First-principles data

crystal, space group, case, functional, remark, result, experiment
cubic perovskite AlLaO₃, -, "(001) biaxial strain, ε∥ = +2.25%, ε⊥ = 0", DFT-LDA, -, calculated Eg (direct) 3.346 eV, "unstrained AlLaO3 (perovskite, R-3c): band gap 5.6 eV"
ZrN, Fm3̄m, cell parameters taken from TiN, r²SCAN, -, DOS within ~0.2 eV of EF 0.249 states/eV per atom; ⟨vF⟩ 12.57 10⁵ m/s; GH 254.6 GPa; modulus of elasticity (Hill average) 675.6 GPa; elastic tensor component C11 1449 GPa; elastic tensor component C12 249.4 GPa, "unstrained ZrN (fcc, Fm-3m): Young's modulus 510 GPa; unstrained ZrN (rock salt, Fm-3m): shear modulus 153 GPa (average shear modulus)"
ScNbN2I2, P-6m2, -1% uniaxial strain along [0001], PBE+D3(BJ), -, lattice parameter a 3.550 Å; c-axis length 10.58 Å; D_calc 6.036 g/cc; mean nearest-neighbor separation 2.275 Å; min. I–1NN distance 2.846 Å; maximum first-shell bond length around iodine 2.846 Å, -
Ca₂SbTaO₆, I4/m, -, MACE-MPA-0 (machine-learned potential), without LO-TO splitting, highest Γ-point phonon frequency 771 cm-1, -
Pb4S3Se, Cmmm, -, RPBE, doubtful: it includes the strain energy of another functional's geometry, E − E(I4/mmm ordering) -1.784 meV/atom, -
MgCuZn2O4, P3m1, -, GGA-PBEsol, -, mean atomic volume 11.7 Å^3/atom, -
delta2-MoN, -, under biaxial strain of +1.5% in the (112̄0) plane, WC, -, mean atomic volume 10.1 Å^3/atom, unstrained MoN (P63mc): volume 10.01 Å³/atom (diffraction)
ordered Mg₀.₅Zn₀.₅CoF₅, C2, -, GGA-PBEsol, -, formation energy from the elements -2.19 eV atom⁻¹, -
CoCl₂, -, "two-dimensional structure, uniaxial Δa/a0 = +0.75%, with a the shortest lattice vector", GGA-PBEsol, -, largest local magnetic moment (spin contribution) 2.466 μB; energy difference ΔE with respect to the unstrained lattice 0.010 meV/atom; uniaxial stress (tension positive) 0.039 N/m, -
Na₃SbO₄, P4̄3n, under biaxial strain of +2% in the (111) plane, GGA-PBE, -, calculated band gap Eg 2.40 eV, -
PtS, P42/mmc, +5.4% shear strain between [110] and [001], HSE06@PBE, -, calculated band gap Eg 1.55 eV, "PtS (tetragonal, B17, P42/mmc): band gap 0.64 eV (polycrystal, thermal gap, p-type)"
perovskite MgKH₃, -, -, SevenNet-l3i5 (machine-learned potential), -, mean atomic volume 13.0 Å^3/atom, volume 13.04 Å³/atom (diffraction)